Simulation summary

We ran EAM (force field) on PtTa [P4/nmm, No. 129] (remark: doubtful: it relaxed to a cell whose proportions differ from the given one's by over 8%; without LO-TO splitting) and found that its highest zone-center phonon frequency is 144 cm-1.

When ordered Mg0.25Zn0.75Te0.5S0.25Se0.25 [Amm2, No. 38] is calculated with r2SCAN, the mean distance from Te to its 4 nearest neighbours is 2.648 Å.

When HfAl2Si [I-4m2] is calculated with PBEsol+SOC, the density of states within about 0.2 eV of the Fermi level is 0.241 states/eV per atom and the mean Fermi velocity is 5.104 10⁵ m/s.

When ordered LuAl0.5Ga0.5N2 [C2/m, No. 12] is calculated with PBEsol, the lowest optical phonon at the zone centre (negative if imaginary) is 106.0 cm⁻¹, the mean electronic relative permittivity is 8.541 and the long-wavelength refractive index (mean over directions) is 2.922.

When ordered Sn0.5Ge0.5O2 [P21/c, No. 14] is calculated with rigid-ion Morse (force field), the volume is 10 Å³/atom.

We ran PBEsol on NiZnSi [Pmmm] and found that its volume is 14 Å³/atom.

In experiments on InAgCs2Cl6 (Fm-3m), the volume is 28.68 Å³/atom (213 K, diffraction). We ran PBEsol on InAgCs2Cl6 double perovskite and found that its volume is 28 Å³/atom.

When Cu2V2C [R-3m, No. 166] (fixed V2Pd2C cell) is calculated with HSE06, the density of states within about 0.2 eV of the Fermi level is 0.579 states/eV per atom.

In experiments on Si0.4Ge0.6 (alloy, amorphous), the optical gap is 1.41 eV (film, hydrogenated alloy). When ordered Si0.4Ge0.6 [C2/m, No. 12] is calculated with HSE06, the computed band gap is 1.1 eV.

When AlMgIrTi [F-43m, No. 216] (fixed TiIrZnAl cell) is calculated with r2SCAN, the mean distance to the nearest neighbour is 2.649 Å and the mean distance from the Mg site to its 8 nearest neighbours is 2.649 Å.

When AlLaRu2Ge2 [P4mm] is calculated with HSE06, the volume is 19 Å³/atom.

We ran MACE-MPA-0+D3(BJ) (machine-learned potential) on Sb2OSe2 [C2/m, No. 12] and found that its shear modulus (Hill average) is 14.05 GPa, its Young's modulus (Hill average) is 35.63 GPa and its Poisson's ratio (Hill average) is 0.268.

When AgAuCl6 [R-3, No. 148] (-0.5% isotropic strain within the (0001) plane) is calculated with PBEsol, the computed smallest direct gap is 0.391 eV.

When AgLuS2 [C2, No. 5] is calculated with PBEsol (remark: without LO-TO splitting), the highest zone-center phonon frequency is 297 cm-1.

When NbMoAs2 [Imm2] is calculated with AM05, the density of states within about 0.2 eV of the Fermi level is 0.408 states/eV per atom and the mean Fermi velocity is 4.457 10⁵ m/s.

When HfNa2SO6 [R-3, No. 148] is calculated with PBEsol (remark: doubtful), the hole mass (harmonic mean over directions) is 2.139 m_e.

When W2TiN3 [R32, No. 155] is calculated with PET-MAD-S 1.6 (machine-learned potential), the formation energy is -0.9 eV/atom.

When ordered AlTe0.5Se0.5At [P-1, No. 2] is calculated with r²SCAN+D3(BJ), the volume is 36 Å³/atom.

When ZrSc4N4 [I4/m, No. 87] is calculated with PBEsol, the lowest optical phonon at the zone centre (negative if imaginary) is 196.4 cm⁻¹, the resistivity from phonons at 300 K (in the basal plane) is 20.10 μΩ cm, the resistivity from phonons at 300 K (along c) is 31.84 μΩ cm, the electron-phonon coupling constant λ is 0.251 and the electrons' mean free path at 300 K is 9.688 nm.

When Cu2Zn4AlSi [P-6m2] is calculated with r²SCAN+SOC, the formation energy is 0.1 eV/atom.

We ran HSE06 on HfZnO3 [R-3, No. 148] and found that its computed band gap is 5.7 eV.

We ran LDA on ordered Ge0.75Sn0.25Te [R-3m, No. 166] (remark: doubtful: it includes the strain energy of another functional's geometry) and found that its formation energy is -0.1 eV/atom.

When VW2Si2C5 [P3m1, No. 156] is calculated with r2SCAN, the density of states within about 0.2 eV of the Fermi level is 0.309 states/eV per atom.

We ran HSE06 on Sr2MgCdAl8 [Immm] and found that its formation energy is -0.1 eV/atom.